Computed values

tetragonal TaNbMo (I4/mmm)
functional: vdW-DF2
DOS within ~0.4 eV of EF: 0.947 states/eV per atom

tetragonal LaTaAs (P4/nmm), on the lattice of LaZrAs
functional: optB88-vdW
calculated bandgap energy: 0.0 eV

cubic Cu₃AsS₄ (P-43m)
functional: HSE12
wavenumber of the lowest-lying optical phonon at the Brillouin zone centre (negative if imaginary): 68.51 1/cm

orthorhombic Hf₂Zr₂CN₃ (Pmm2)
functional: rVV10
DOS within ~0.2 eV of EF: 0.308 states/eV per atom

monoclinic Sr₂MgB₂S₆ (C2/m)
functional: PET-MAD-S 1.6 (machine-learned potential)
maximum phonon frequency at Γ (simulation cell): 869.8 1/cm

trigonal elemental selenium, +1% uniaxial strain along [0001]
functional: rVV10
remark: without LO-TO splitting
top zone-centre optical mode: 190 1/cm
measured: unstrained Se (trigonal, P3121): highest zone-centre phonon 237 cm⁻¹ (A1 mode, Raman scattering)

monoclinic SnPb₅S₂Te₄ (Cm)
functional: HISS+SOC
calculated direct band gap: 0.569 eV

tetragonal Nb₄CN (I-4m2)
functional: PET-OMAD-S (machine-learned potential)
C44: 67.61 GPa
Hill-averaged Poisson ratio: 0.341
polycrystalline longitudinal sound velocity: 6.000 km s⁻¹
shear sound speed (polycrystalline): 2.949 km s⁻¹
Debye temperature (elastic): 411.7 K

tetragonal potassium azide
functional: MS1
average volume per atom: 17 Å³/atom
measured: volume 16.62 Å³/atom (diffraction)

orthorhombic Ag₃Sb (Pmmn), +2.25% biaxial strain in the (010) plane
functional: DFT (PBEsol)
DOS within ~0.2 eV of EF: 0.231 states/eV per atom
elastic strain energy: 7.353 meV atom⁻¹
direction-averaged in-plane stress σip (positive for tension): 2.802 GPa

trigonal lutetium(III) fluoride (P-3m1)
functional: DFT (r2SCAN)
average volume per atom: 14 Å³/atom

orthorhombic Mo₂TiSi₃ (Amm2), +0.75% uniaxial strain along [010]
functional: DFT (r2SCAN)
longest Mo bond length in the first coordination shell: 3.236 angstrom
⟨ε⊥⟩: -0.165 %

InGaAlSb3 (Cm)
functional: DFT (PBEsol)
G_VRH: 26.45 GPa
Hill Young's modulus EH: 67.30 GPa
Hill-averaged Poisson ratio: 0.272
empirically estimated Vickers hardness: 3.994 GPa
polycrystalline longitudinal sound velocity: 4.032 km s⁻¹

CsRb5Cl2Br4 (C2/m)
functional: DFT (PBEsol)
mean high-frequency relative permittivity: 2.548
directionally averaged long-wavelength refractive index: 1.596

Pb2BiNbO6 (C2/m)
functional: hybrid DFT (HSE06)
ρ_calc: 8.997 g/cc
mean NN distance: 2.119 angstrom
lattice parameter a: 10.05 angstrom
b lattice parameter: 5.872 angstrom
unit-cell parameter c: 6.141 angstrom
∠(a, c) of the conventional cell: 124.2 degrees

triclinic ordered Mg₀.₅Zn₀.₅SnP₁.₅Sb₀.₅ (P1)
functional: r²SCAN0+SOC
mixing energy relative to Zn₂Sn₂P₃Sb and Mg₂Sn₂P₃Sb in the C2 structure: 7.719 meV atom⁻¹